First-principles data

Q: What does HSE06@PBE give for orthorhombic GeSi2O6 in C222?
A: The calculated band gap is 6.40 eV.

Task: estimate the DFT-r2SCAN result for tetragonal CuO in P42/mmc.
Answer: density of states N(E) averaged over approximately EF ± 0.2 eV 0.551 states/eV per atom and mean carrier speed at the Fermi energy 2.978 10⁵ m/s

Task: estimate the WC result for orthorhombic Ni2PdIn3 in Cmmm (biaxially strained by +3% in the (001) plane).
Answer: atomic volume 18.9 Å³ per atom

Q: What does DFT-PBEsol give for tetragonal Fe3PtCo4 in P4/mmm?
A: The atomic volume is 11.5 Å³ per atom.

Q: What does HSE06@PBE give for orthorhombic MgPbF4 in Pmn21?
A: The calculated band gap is 5.78 eV.

In the lab, CdI2 (P63mc) shows a smallest direct gap of 3.8 eV (at an unstated temperature, by optical reflectivity, on a single crystal).
Task: estimate the HSE06@PBE result for 4H-CdI2.
Answer: calculated lowest direct bandgap 3.142 eV

Task: estimate the DFT-HSE06 result for orthorhombic Sn2HfTiO6 in Amm2.
Answer: calculated band gap 2.97 eV

Task: estimate the HSE06@PBE result for Ba3B2As4 in P212121 (at 8 GPa).
Answer: calculated lowest direct bandgap 0.817 eV

Task: estimate the SCAN result for rhombohedral Cs4PtPdF12 in R-3m.
Answer: conduction-band effective mass 7.09 mₑ

Q: What does PET-OMat-S (machine-learned potential) give for rhombohedral ordered In0.75Ga0.25P in R3m (-1% [0001] uniaxial strain)?
A: The atomic volume is 24.9 Å³ per atom.

Experimentally, CeO2 (Fm-3m) has a highest zone-centre phonon of 464 cm⁻¹ (cubic fluorite, ceramic, 300 K, Raman scattering).
Task: estimate the DFT-PBE result for ceria (CeO2) in Fm-3m (remark: without LO-TO splitting).
Answer: ω_max(Γ) 415 1/cm

Q: What does r2SCAN+D3(BJ) give for triclinic AuO2F6 in P-1 (at p = 2 GPa) (remark: doubtful: the cell may not be fully relaxed)?
A: The density of states N(E) averaged over approximately EF ± 0.2 eV is 0.769 states/eV per atom.

Measurements on NiAs2 (Pnnm) find a = 4.758, b = 5.795, c = 3.544 Å (on the paper's own axes) and a density of 7.1 g/cm³ (rammelsbergite, specific gravity of natural mineral, ±0.1).
Task: estimate the DFT-r2SCAN result for rammelsbergite (NiAs2) in Pnnm.
Answer: a-axis lattice constant 4.749 angstrom, b 5.769 angstrom, c-axis length 3.557 angstrom, density ρ 7.106 g cm⁻³, mean NN distance 2.347 angstrom and shortest As nearest-neighbour distance 2.347 angstrom

Experiment gives unstrained Ni (Fm-3m) a volume of 10.94 Å³/atom (diffraction).
Q: What does DFT-PBE give for cubic Ni in Fm-3m (biaxially strained by +0.75% in the (001) plane)?
A: The atomic volume is 11.0 Å³ per atom.

Task: estimate the DFT-PBE result for Ta3Mo3N4 in P4mm (remark: without LO-TO splitting).
Answer: ω_max(Γ) 589 1/cm

Q: What does DFT-r2SCAN give for hexagonal TiWN2 in P-6m2 (at p = 4 GPa)?
A: The atomic volume is 9.7 Å³ per atom.

Task: estimate the PBEsol+U result for cubic perovskite BaTiO3 (biaxially strained by +2% in the (001) plane).
Answer: strain energy 10.05 meV atom⁻¹ and average in-plane stress (tensile positive) 6.269 GPa

Task: estimate the HSE06@PBE result for a two-dimensional structure of Sn3PbO4 (uniaxially strained in-plane by +0.8%, normal to a shortest lattice vector).
Answer: calculated lowest direct bandgap 3.719 eV

Q: What does PW91 give for a sheet of Mg2SiSe6S (-0.75% biaxial strain in its plane) (remark: doubtful: the cells may differ in a second way, such as a distortion that only some of them made, so their differences needn't come from the stated change)?
A: The ionization energy is 5.96 eV.

Q: What does rSCAN give for orthorhombic YScAlN3 in Imm2 (keeping the YScGaN3 lattice)?
A: The calculated lowest direct bandgap is 1.614 eV.

Experiment gives ZnSe0.5Te0.5 (alloy, F-43m) a band gap of 2.3 eV.
Task: estimate the DFT-HSE06 result for tetragonal ordered ZnSe0.5Te0.5 in P-4m2.
Answer: calculated lowest direct bandgap 1.821 eV

Q: What does PBE+U give for orthorhombic Co2TiO4 in Imma?
A: The atomic volume is 11.0 Å³ per atom.

Task: estimate the PET-OMat-S (machine-learned potential) result for hexagonal ErNb in P-6m2.
Answer: bulk modulus 82 GPa

In experiments on FePt (P4/mmm), the saturation moment per atom is 1.7 μB (magnetization).
Task: estimate the DFT-PBEsol result for FePt in Pm-3m (remark: not the ground state).
Answer: magnetic moment 1.72 μB/atom

Task: estimate the DFT (LDA) result for cubic ScNiAs in F-43m.
Answer: calculated band gap 0.50 eV

Task: estimate the PET-OMat-S (machine-learned potential) result for Hf2V in P-3m1 (at 1 GPa).
Answer: atomic volume 19.5 Å³ per atom

Q: What does DFT-r2SCAN give for a two-dimensional structure of GeBi2Te4?
A: The ionization energy is 5.36 eV.

Task: estimate the PBE+D3(BJ) result for rhombohedral ScAuH2F2 in R3m.
Answer: a-axis lattice constant 3.303 angstrom, c-axis length 25.78 angstrom, density ρ 5.765 g cm⁻³, mean NN distance 1.929 angstrom, shortest F nearest-neighbour distance 1.830 angstrom and maximum distance from F to its first-shell neighbors 2.342 angstrom

Task: estimate the PET-OMat-S (machine-learned potential) result for rhombohedral BiTiAl2O6 in R3 (remark: without LO-TO splitting).
Answer: ω_max(Γ) 679 1/cm

Q: What does CHGNet 0.3.0 (machine-learned potential) give for rhombohedral PtNi3Al4 in R3 (at p = 1.5 GPa)?
A: The atomic volume is 13.0 Å³ per atom.

Task: estimate the PBE+D3(BJ) result for hexagonal SbTaAs2F2 in P-6m2.
Answer: atomic volume 17.6 Å³ per atom

Q: What does MACE-MPA-0 (machine-learned potential) give for akimotoite (MgSiO3) in R-3 (+3% biaxial strain in the (0001) plane, other dimensions held)?
A: The lowest optical phonon frequency at Γ (imaginary shown as negative) is 243.3 1/cm.